half-Heusler TaIrGe, Ru_Ir center, 1 out of 8
functional: DFT (PBEsol)
theoretical widest DOS gap near the Fermi level EF: 0.739 eV
theoretical energy of the lowest unoccupied state relative to the highest occupied state: 0.000 eV
observed: undoped TaIrGe (cubic half-Heusler (LiAlSi-type), F-43m): band gap 1.64 eV (ceramic, 300 K, UV-vis diffuse reflectance)

Sr2Pt4NiGa3 (P-4m2), V_Ga^× center (5-fold site), 30-atom supercell, referenced to the pure elements
functional: PET-OMat-S (machine-learned potential)
defect formation enthalpy ΔHf: 1.60 eV

ThSi2-type YSi2 (I41/amd)
functional: MS1
DOS near EF (about ±0.4 eV): 0.389 states/eV per atom

Ca2GaAl2 (C2/m), Zn substituting for Ga, 1 in 6
functional: PET-MAD-S 1.6 (machine-learned potential)
substitution energy E_sub: 0.51 eV

BaLaBi (I4/mmm)
functional: r²SCAN+D4+SOC
DOS near EF (about ±0.2 eV): 1.091 states/eV per atom

(100) La3Si2C2 surface (I4/mmm), 3.8 Å thick film
functional: DFT (PBEsol)
DOS near EF (about ±0.2 eV): 0.809 states/eV per atom

MgPd2Au5 (Pbam), Ag_Pd center, 1 out of 8
functional: DFT (r2SCAN)
DOS near EF (about ±0.4 eV): 0.254 states/eV per atom

Ba2BiTaO6 (R-3), Na_Ta center, 1 out of 4
functional: DFT (r2SCAN)
lattice constant a: 6.034 Å
c lattice constant: 14.71 Å
average bond length at the dopant site (6 nearest neighbors): 2.209 Å
change in cell volume per atom: -2.003 %